At the WC level, Ag2CuNi (Cmm2) (2 + 2 superlattice) shows a calculated bandgap energy of 0.00 eV. At the GGA-PBEsol level, Cu₆InSn (P4/mmm, no. 123) (1/1 SL) shows a formation energy per atom of 0.02 eV atom⁻¹. At the GGA-PBEsol level, NaLiPbGeBr₃Cl₃ (R3, no. 146) (1/1 SL) (remark: doubtful) shows an electron effective mass of 0.84 m₀. According to MS-PBEl, Hf2RuRh (P4/mmm) (2 + 2 superlattice) has a calculated bandgap energy of 0.00 eV. According to GGA-PBEsol, Ti₄ZnRh (P4/nmm, no. 129) (2/2 SL) has an average volume per atom of 15.3 Å^3/atom. According to SevenNet-0 (machine-learned potential), HfPtCo₂Ni₂ (Imm2, no. 44) (1/1 SL) has a Hill shear modulus of 59.99 GPa, a Hill-averaged Young's modulus of 162.8 GPa, a Γ-point frequency of the computational cell's topmost phonon branch of 345.5 cm^-1, a VRH Poisson's ratio of 0.357, an aggregate compressional wave velocity V_P of 4.531 km s⁻¹ and an isotropic aggregate V_S of 2.138 km s⁻¹. According to GGA-PBEsol, Co₄Ag (R3̄m, no. 166) has a calculated bandgap energy of 0.00 eV. According to r2SCAN meta-GGA, ScInO₃ (R3c, no. 161) has a formation energy per atom of -2.84 eV atom⁻¹. According to HISS, Cr₂Co (Fd3̄m, no. 227) has an average volume per atom of 10.9 Å^3/atom. At the r2SCAN meta-GGA level, NbWIr₆ (P6̄m2, no. 187) (1/1 SL) shows an average volume per atom of 14.7 Å^3/atom. At the PET-OMat-S (machine-learned potential) level, Heusler FeCo₂Ge shows a formation energy per atom of -0.17 eV atom⁻¹. Experimentally, it has a formation enthalpy of -46 kJ/mol (give or take 0.022, at 298 K, by direct synthesis calorimetry). At the PET-MAD-S 1.6 (machine-learned potential) level, Ti₂MoRu₄Ag (P4/mmm, no. 123) shows an average volume per atom of 14.7 Å^3/atom. According to GGA-PBEsol, In₂BrCl (Pmmn, no. 59) (4/4 SL) has a calculated bandgap energy of 0.90 eV. According to MACE-MPA-0 (machine-learned potential), Y2Si3Ge3 (Amm2) (1 + 1 superlattice) has a Γ-point frequency of the computational cell's topmost phonon branch of 346.4 cm^-1. At the GAM level, NaLiPbGeBr₆ (R3, no. 146) shows an average volume per atom of 34.8 Å^3/atom. According to r2SCAN meta-GGA, GdLuTi₄Ir₄ (P4/nmm, no. 129) (2/2 SL) has a total magnetic moment per atom of 0.80 μB per atom. At the r2SCAN meta-GGA level, LaGaTeSe (Pm, no. 6) (4/4 SL) shows an average volume per atom of 27.5 Å^3/atom. At the PBEsol+DMFT level, MnZnMo₂O₈ (P2, no. 3) (1/1 SL) shows a maximum dynamically screened moment of a d shell in the paramagnetic state of 4.723 μB and a max. d-shell μ_inst of 4.754 μB. According to GGA-PBEsol, Ni₄CuAu (P3̄m1, no. 164) (2/2 SL) has a total magnetic moment per atom of 0.35 μB per atom. According to SevenNet-0 (machine-learned potential), MoCr₅ (Cmmm, no. 65) has an average volume per atom of 12.3 Å^3/atom. At the MACE-MPA-0 (machine-learned potential) level, MoMnCoGa (F4̄3m, no. 216) shows an average volume per atom of 12.8 Å^3/atom. At the rSCAN level, HfTiWAl₂Ga (Cm, no. 8) (1/1 SL) (remark: doubtful: it includes the strain energy of another functional's geometry) shows a formation energy per atom of -0.35 eV atom⁻¹. According to HSE06 hybrid DFT, BaSrFeRuO₆ (F4̄3m, no. 216) (1/1 SL) (remark: not the ground state; doubtful: two programs disagree under PBEsol) has a largest local magnetic moment (spin contribution) of 4.150 μB. At the GGA-PBEsol level, Li₂MnCl₄ (Cmmm, no. 65) shows a total magnetic moment per atom of 0.71 μB per atom.